Simulation summary

With WC, we obtain for trigonal Sn2Ge5Si (P3m1) (+3% strain applied along the [0001] axis) a calculated E_g of 0.00 eV. With HSE, we obtain for tetragonal Cd2PtAg (P4/mmm) a calculated E_g of 0.00 eV. Calculations on monoclinic CaY2S3O (Cm) with DD-r2SCANH yield a calculated E_g of 4.18 eV. Calculations on triclinic Bi4O7 (P-1) (ε_biax = +3% in the (100) plane) with HSE yield a calculated E_g of 2.29 eV. In the lab, unstrained Bi4O7 (P-1) shows a band gap of 1.82 eV (powder, UV-vis diffuse reflectance). With GGA-PBEsol, we obtain for trigonal SrZn2P2 (P-3m1) a calculated E_g of 0.70 eV. Experimentally, it has a band gap of 1.7 eV (powder, diffuse reflectance). With PBEsol0+SOC, we obtain for fergusonite LuNbO4 (C2/c) (-1% biaxial strain in the (001) plane) a calculated E_g of 5.91 eV. Calculations on monoclinic LaYSc2Au4Ga4 (C2/m) with r²SCAN yield a calculated E_g of 0.00 eV. Calculations on Al5As4Sb (I-4m2) with HSEsol yield a calculated E_g of 1.68 eV. With HSE, we obtain for cubic TiRuAl2 (F-43m) a calculated E_g of 0.90 eV. Calculations on hexagonal Ta2VC (P63/mmc) with rev-vdW-DF2 yield a calculated E_g of 0.00 eV. Calculations on CaCuB (P-6m2) with HISS yield a calculated E_g of 0.00 eV. With HSE, we obtain for orthorhombic MgZnO2 (Pmn21) ((001)-plane biaxial strain: +1.6%, cell clamped out of plane) a calculated E_g of 3.40 eV. As measured, Mg0.5Zn0.5O (alloy) has a band gap of 4.5 eV (film). Calculations on BaTe (P63/mmc) with HSE yield a calculated E_g of 2.05 eV. Calculations on NbRhCu4 (F-43m) (at 6 GPa) with HSE12 yield a calculated E_g of 0.00 eV. With GAM, we obtain for trigonal Al2NP (P3m1) (remark: doubtful: so small a gap may close between the k-points) a calculated E_g of 0.08 eV. Calculations on MgTlO6Br (P312) with mTASK yield a calculated E_g of 0.55 eV. With evGW0@PBEsol, we obtain for rhombohedral MgAl2TiO6 (R3) a calculated E_g of 6.69 eV. With DD-RSH-CAM, we obtain for K2Li2SnTe4 (C222) a calculated E_g of 2.09 eV. Calculations on tetragonal Al2SbAs (P4/mmm) with HSE03 yield a calculated E_g of 0.00 eV. Calculations on tetragonal KInTe2 (I-4m2) with HSE yield a calculated E_g of 1.31 eV. Calculations on GaNbF6 (Fm-3m) with GW (G0W0 from HSE06) yield a calculated E_g of 8.02 eV. With PBEsol+D3(BJ), we obtain for tetragonal SrPbP (P4/nmm) (external pressure of 3 GPa) a calculated E_g of 0.00 eV. With DD-r2SCANH, we obtain for C40 CrSi2 (P6222) (ε_biax = -1% in the (0001) plane) a calculated E_g of 0.85 eV. In the lab, unstrained CrSi2 (P6222) shows a band gap of 0.3 eV (approximate). With HISS+SOC, we obtain for monoclinic Cu3Si2 (C2/m) (using the Cu3Ga2 cell parameters) a calculated E_g of 0.00 eV.